Calculated properties

At the GGA-PBEsol level, Ba2VNbO6 (P4/mmm) ([001] axis strained uniaxially by -1.5%) shows a volume of 12.9 Å³ per atom.
According to LDA+SOC, ordered Si0.5Ge0.5 (P63/mmc) (pressurized to 2 GPa) has a density of states within about 0.2 eV of the Fermi level of 0.359 states/eV per atom and a mean Fermi velocity of 11.19 10⁵ m/s.
At the revPBE level, MgZnTe2 (P3m1) (+4.5% biaxial strain in the (11-20) plane) shows a volume of 34.7 Å³ per atom.
At the GGA-PBEsol level, lonsdaleite (C) (P63/mmc) shows a theoretical smallest direct gap of 4.901 eV. Experiment gives C (diamond, Fd-3m) a smallest direct gap of 7.35 eV.
According to HSE06@PBE, LiAgGeO3 (Pmm2) has a theoretical band gap of 1.93 eV.
At the r2SCAN meta-GGA level, Li3CrFe2O6 (C2/m) shows a largest spin moment on one atom of 4.090 μB.
According to DFT-LDA, an atomically thin sheet of ordered WSnS0.5Te3.5 has a density of states within about 0.2 eV of the Fermi level of 0.453 states/eV per atom.
At the r2SCAN meta-GGA level, MoSeTe (P63mc) ((0001) in-plane biaxial strain of -0.5%) shows a theoretical smallest direct gap of 1.428 eV.
At the MACE-MPA-0 (machine-learned potential) level, AgCuIn2 (Pmm2) shows a shear modulus (Hill average) of 8.29 GPa, a Young's modulus (Hill average) of 23.27 GPa, a Poisson's ratio (Hill average) of 0.403, a longitudinal speed of sound in a polycrystal of 2.495 km/s, a transverse speed of sound in a polycrystal of 1.005 km/s and an elastic Debye temperature of 124.2 K.
According to SevenNet-l3i5 (machine-learned potential), Hf2N (P42/mnm) ((001) in-plane biaxial strain of +2.4%) has a volume of 15.9 Å³ per atom.
According to PET-OMat-S (machine-learned potential), ThRu3Si2 (P6/mmm) ((11-20) in-plane biaxial strain of +2%) has a volume of 17.0 Å³ per atom.
At the GGA-PBEsol level, In5P2Sb3 (R3m) (-2.25% biaxial strain in the (11-20) plane) shows a lattice constant a of 4.375 Å, a lattice constant c of 53.17 Å, a density of 5.548 g/cm³, a mean distance to the nearest neighbour of 2.641 Å, a shortest distance from In to its first shell of neighbours of 2.516 Å and a longest distance from In to its first shell of neighbours of 2.791 Å.
According to GGA-PBE, Au3PdCu4Sn4 (Amm2) (remark: doubtful: it includes the strain energy of another functional's geometry) has a formation energy of -0.12 eV per atom.
According to GGA-PBEsol, an atomically thin sheet of ordered W0.5Mo0.5S2 (+3% in-plane uniaxial strain perpendicular to the shortest lattice vector) has a lattice constant a of 3.125 Å, a lattice constant b of 5.609 Å, a mean distance to the nearest neighbour of 2.396 Å, a height between the outermost atoms of 3.100 Å, a shortest distance from W to its first shell of neighbours of 2.397 Å and a longest distance from W to its first shell of neighbours of 2.414 Å.
According to HSE06 hybrid DFT, Ba2MnMoO6 (Fm-3m) ((001) in-plane biaxial strain of +4.5%) has a largest spin moment on one atom of 4.477 μB. Experimentally, unstrained Ba2MnMoO6 (cubic rock-salt-ordered double perovskite, Fm-3m) has an ordered moment of 4.04 μB (powder, for Mn, neutron diffraction).
At the r2SCAN meta-GGA level, CsCl-type AuLi (Pm-3m) (keeping the AuZn lattice) shows a theoretical band gap of 0.00 eV.
At the PET-OMat-S (machine-learned potential) level, NbV3Si3Ge (Pm) (remark: without LO-TO splitting) shows a highest zone-center phonon frequency of 409 cm⁻¹.
According to GGA-PBEsol, PdPb2 (I4/mcm) has a density of states within about 0.2 eV of the Fermi level of 0.491 states/eV per atom and a melting point of 735.5 K. In experiments on it, the melting point is 735 K.
According to PET-MAD-S 1.6 (machine-learned potential), LaSc4Al2N7 (I4mm) has a lowest optical phonon at the zone centre (negative if imaginary) of -182.2 cm⁻¹.
According to GGA-PBEsol, ordered Cd0.2Hg0.8Te (Imm2) has a shear modulus (Hill average) of 14.09 GPa, a Young's modulus (Hill average) of 37.99 GPa, a Poisson's ratio (Hill average) of 0.349, a longitudinal speed of sound in a polycrystal of 2.849 km/s, a transverse speed of sound in a polycrystal of 1.374 km/s and an elastic Debye temperature of 141.2 K. As measured, Cd0.2Hg0.8Te (alloy, F-43m) has a Young's modulus of 48.1 GPa (single crystal, (111) face, Bridgman-grown).
According to HSE06 hybrid DFT, RbOH (P21/m) ((010) in-plane biaxial strain of +0.75%) has a theoretical smallest direct gap of 5.005 eV.
At the PET-MAD-S 1.6 (machine-learned potential) level, V6CN2 (P312) shows an elastic constant C44 of 141.7 GPa.
At the SevenNet-0 (machine-learned potential) level, Ge3C5 (P-43m) shows a lowest optical phonon at the zone centre (negative if imaginary) of 203.1 cm⁻¹.
At the PBE+D3(BJ) level, ordered InSe0.75S0.25 (P3m1) shows a lowest optical phonon at the zone centre (negative if imaginary) of 18.09 cm⁻¹.